r2SCAN predicts that Co₈InSiAl₆ (space group Fmmm) (ferromagnetically ordered) (remark: doubtful: it includes the strain energy of another functional's geometry) has an E_f of -0.4 eV atom⁻¹.

r2SCAN+rVV10 predicts that CrMn₂I₆ (space group C2/m) (ε_biax = +0.5% in the (001) plane) has a largest atomic spin magnetic moment of 4.483 μB, a strain-induced change in total energy of 0.316 meV per atom and an avg. in-plane stress (+ = tension) of 0.321 GPa.

r2SCAN0 predicts that Zr₃WN₆ (space group Cmc2₁) has a theoretical band gap of 3.6 eV.

PBEsol gives ordered SrRhGe₀.₅Si₀.₅ (space group P4mm) (ε_biax = -3% in the (001) plane) an average volume per atom of 23 Å^3/atom.

PBEsol predicts that BeMg₃S₄ (space group P4̄3m) (remark: without LO-TO splitting) has a maximum zone-center phonon frequency (no LO-TO splitting) of 478 1/cm.

HSEsol predicts that NbPtAg₃Pd (space group Pm) (Amm2 ordering) has a density of states N(E) averaged over approximately EF ± 0.4 eV of 0.444 states/eV per atom.

HSE06+D3(BJ) gives Ta₂MoS₄Se₂ (space group P3m1) a density of states N(E) averaged over approximately EF ± 0.2 eV of 0.431 states/eV per atom.

rVV10 predicts that C2H5N11O2 (space group P-1) has an average volume per atom of 10 Å^3/atom. As measured, it has a volume of 10.44 Å³/atom (153 K, diffraction).

PBEsol gives Rb₂ZnSnTe₄ (space group I4̄2m) an electron effective mass m* of 0.30 mₑ.

PBEsol predicts that MgHf₂C (space group R3m) has a C13 of 35.91 GPa, a C33 of 178.4 GPa, a C44 of 11.27 GPa and a Poisson's ratio νH in the Hill approximation of 0.352.

LDA gives zinc peroxide (ZnO₂) (space group Fm3̄m) a density of states N(E) averaged over approximately EF ± 0.2 eV of 1.224 states/eV per atom and a Fermi-surface average of vF of 2.881 10⁵ m/s.

r2SCAN gives Co2Ir3NiAl6 (space group Pm) a total magnetic moment per atom of 0.1 μB/atom.